First-principles data

Dy2 K1 Rb1 S4 in No. 12, -3% biaxial strain in the (001) plane by SevenNet-0 (machine-learned potential) → ΔE vs. the undeformed cell 14.60 meV/atom, average in-plane normal stress (+ tensile, − compressive) -2.983 GPa
Mn2ZnS3 in Immm, +3% uniaxial strain along [001] by MACE-MPA-0 (machine-learned potential) (remark: not the ground state) → V/N 17.4 A^3/atom
Mo1 S3 Se1 W1 in No. 156, -2.25% biaxial strain in the (0001) plane by GW (G0W0@PBE) (remark: doubtful) → calculated energy gap 2.11 eV
GeSi2O6 in C2, +1% uniaxial strain along [001] by DFT-PBEsol → calculated lowest direct bandgap 4.845 eV
N6 Nb2 Ta2 Ti1 W1 in No. 174 by PET-OMat-S (machine-learned potential) → frequency of the lowest Γ-point optical mode (negative values denote imaginary frequencies) 154.1 1/cm
Cd1 Mn1 Se1 Te1 in No. 166 by DFT (LDA) → total magnetic moment per atom 0.81 μB per atom
Mn4 N1 in No. 221, -2.4% biaxial strain in the (111) plane by DFT-PBEsol → N(EF) 0.962 states/eV per atom, spin polarization around the Fermi energy 62.20 %, maximum local spin moment 2.833 μ_B, ΔE vs. the undeformed cell 18.70 meV/atom, average in-plane normal stress (+ tensile, − compressive) -13.13 GPa; vs experiment: unstrained Mn4 N1 (Pm-3m): ordered moment 0.9 μB (for Mn, face-centre Mn site, antiparallel to corner Mn)
O3 Ti1 Y1 in No. 167 by SevenNet-0 (machine-learned potential) → formation energy per atom -3.18 eV/atom
O6 Sr2 Ti1 Zr1 in No. 123 by SevenNet-l3i5 (machine-learned potential) → formation energy per atom -3.15 eV/atom
Ge2 O6 Pb1 Sr1 in No. 123, +0.75% uniaxial strain along [001] by DFT-r2SCAN → V/N 11.2 A^3/atom
C3 Ge1 Si3 Sn1 in No. 6 by MS2 → calculated energy gap 0.00 eV
Hf1 O3 Sr1 in No. 99 by HSE06@PBE → calculated energy gap 5.56 eV; vs experiment: Hf1 O3 Sr1 (cubic perovskite, Pm-3m): band gap 6.1 eV
Bi3SbTe6 in Pm, +1.5% biaxial strain in the (001) plane by PBEsol+D3(BJ) (remark: doubtful: it includes the strain energy of another functional's geometry) → ΔE vs. the undeformed cell 7.609 meV/atom
Ge2 Ni2 Th1 in No. 139, +1.5% biaxial strain in the (001) plane by DFT-r2SCAN → lattice parameter a 4.226 Å, lattice parameter c 9.533 Å, volumetric mass density 9.650 g/cm³, ⟨dNN⟩ 2.543 Å, min. Th–1NN distance 3.185 Å, maximum distance from Th to its first-shell neighbors 3.484 Å; vs experiment: unstrained Ge2 Ni2 Th1 (I4/mmm): a = 4.161, c = 9.677 Å (X-ray powder diffraction)
ordered Ge0.75Si0.25 in No. 187, -1% uniaxial strain along [0001] by DFT (LDA) → ΔE vs. the undeformed cell 1.170 meV/atom, σ_uniaxial (tensile > 0) -1.713 GPa
Bi1 Cu1 I1 P1 in No. 160 by DFT (LDA) → V/N 24.0 A^3/atom
Bi2 Fe1 O6 Sc1 in No. 146 by LDA+U (remark: not the ground state; doubtful) → effective mass of electrons 2.92 m_0
rock-salt NaCl in No. 225 by PBE+D3(BJ) → calculated energy gap 5.17 eV; vs experiment: band gap 8.5 eV (NaCl structure, approximate value)
Au1 Ni3 in No. 166 by DFT-PBEsol → formation energy per atom 0.18 eV/atom
HfZr3O8 in P-4m2 by SevenNet-l3i5+D3(BJ) (machine-learned potential) → V/N 11.4 A^3/atom
delafossite EuCuO2 by DFT (LDA) → total magnetic moment per atom 1.50 μB per atom
Ga1 O3 Sc1 in No. 146 by MACE-MPA-0 (machine-learned potential) → frequency of the lowest Γ-point optical mode (negative values denote imaginary frequencies) 128.8 1/cm
As1 O3 Ru1 in No. 160, +1.6% biaxial strain in the (0001) plane, other dimensions held by DFT-PBE → density of states within about 0.2 eV of the Fermi energy 0.640 states/eV per atom
alpha-CaAlF5 by DFT-PBE → V/N 13.6 A^3/atom; vs experiment: volume 13.09 Å³/atom (diffraction)